DFT results

PET-OMat-S+D3(BJ) (machine-learned potential) run on zinc-blende ZnSe in F-43m, -2% biaxial strain in the (001) plane finished: E(ε) − E(0) = 4.412 meV/atom, average in-plane stress (tensile positive) = -1.591 GPa
DFT (PBE) run on calcium magnesium boride CaMgB8 in Pmn21 finished: V/N = 9.4 A^3/atom
LAK run on chromium niobium vanadium nitride CrNbVN3 in P-62m finished: net spin moment = 0.19 μB/atom
DFT (PBEsol) run on ordered Hf0.5Zr0.5O2 in R-3m finished: cell parameter a = 3.571 Å, c lattice constant = 17.50 Å, mass density = 8.604 g/cm3, average nearest-neighbor distance = 2.185 Å
DFT-LDA run on ordered AlTe0.25Se0.25S0.5 in P3m1, +1.5% biaxial strain in the (0001) plane finished: theoretical band gap Eg = 0.62 eV
DFT (PBE) run on ReSnS3Se in P3m1 finished: net spin moment = 0.15 μB/atom
PBE+D3(BJ) run on demicheleite-(Br) (BiSBr), +2% biaxial strain in the (010) plane finished: theoretical Eg (direct) = 2.021 eV; vs lab value: BiSBr (Pnma): smallest direct gap 2.25 eV (nanostructure, optical absorption)
DFT (PBEsol) run on 1T-PdTe2, +1.6% biaxial strain in the (0001) plane, other dimensions held finished: average nearest-neighbor distance = 2.717 Å, min. Te–1NN distance = 2.717 Å, longest Te–neighbour distance in the first coordination sphere = 2.717 Å
PW91 run on Sr2OI2 in Cmmm, on the lattice of Ba2OI2 finished: theoretical band gap Eg = 2.30 eV
HSE06 hybrid DFT run on Sc3GaN4 in P4/mmm finished: theoretical Eg (direct) = 1.237 eV
optB88-vdW run on Al2GaPAs2 in P3m1 finished: V/N = 22.6 A^3/atom
GLLB-SC run on cubic perovskite TiBaO3, +1.6% biaxial strain in the (001) plane finished: theoretical Eg (direct) = 3.693 eV; vs lab value: unstrained TiBaO3 (Pm-3m): band gap 3.41 eV (thermal gap from high-temperature equilibrium conductivity (above 600 C), conductivity minimum vs PO2)